Calculated properties

compound	symmetry	case	theory	calculated band gap [eV]	experimental value
tetragonal RhAl2Cu2	P4/n, no. 85	2:2 superlattice	r2SCAN	0.0	-
Ir2Co2SiGe	P4/nmm	2 + 2 superlattice	PBEsol	0.0	-
Ta6RhSb	Pm-3	1 + 1 superlattice	HSE06	0.0	-
tetragonal LaNbVSi2C	P4/mmm, no. 123	2:2 superlattice	WC	0.0	-
orthorhombic BaPtGaSnGe	Aem2, no. 39	1:1 superlattice	r2SCAN+SOC	0.0	-
tetragonal CaRhGeN	P4/nmm, no. 129	-	HSE06	0.0	-
tetragonal La2VWN4	P4/mmm, no. 123	1:1 superlattice	r2SCAN+rVV10	0.0	-
cubic HfFe2Al	Fm-3m, no. 225	-	r2SCAN	0.0	-
TaVNi6	P21/m	2 + 2 superlattice	PBEsol	0.0	-
PbSnTeSe	Pc	2 + 2 superlattice	MS-B86bl	0.5	-
orthorhombic CoNi3Se2S2	Cmm2, no. 35	1:1 superlattice	MGGAC	0.0	-
tetragonal Ba2MoWO8	I-4, no. 82	1:1 superlattice	HSE06	5.6	-
VCuIn	P4/nmm	-	PBEsol	0.0	-
orthorhombic SrCuO2	-	-	HSE06	0.0	optical gap 1.42 eV (roughly, for light polarised along the Cu–O chains, at 300 K, by optical absorption and photoreflectance, on a single crystal)
davemaoite (monocalcium silicate)	Pm-3m, no. 221	-	MS2	4.6	-
orthorhombic Sc2SiSe	Cmcm, no. 63	-	HSE06	0.0	-
MnCo3Al2Ga2	P4/mmm	4 + 4 superlattice	PBEsol	0.0	-
hexagonal tin monotelluride	P63/mmc, no. 194	-	M06-SX	0.0	SnTe (NaCl type, Fm-3m): band gap 0.3 eV
monoclinic RuPSe	P21/c, no. 14	-	HSEsol	0.9	-
orthorhombic MnFe3Co3Pt	Pmm2, no. 25	1:1 superlattice	r2SCAN	0.0	-
CaRhSi	P4/nmm	-	PBEsol	0.0	-
orthorhombic CsAuSe	Cmcm, no. 63	-	DD-RSH-CAM	3.3	-
monoclinic Ba4Cu3Ag3	P2/m, no. 10	1:1 superlattice	vdW-DF	0.0	-
orthorhombic Hf2IrPdSi2	Pmc21, no. 26	1:1 superlattice	r2SCAN	0.0	-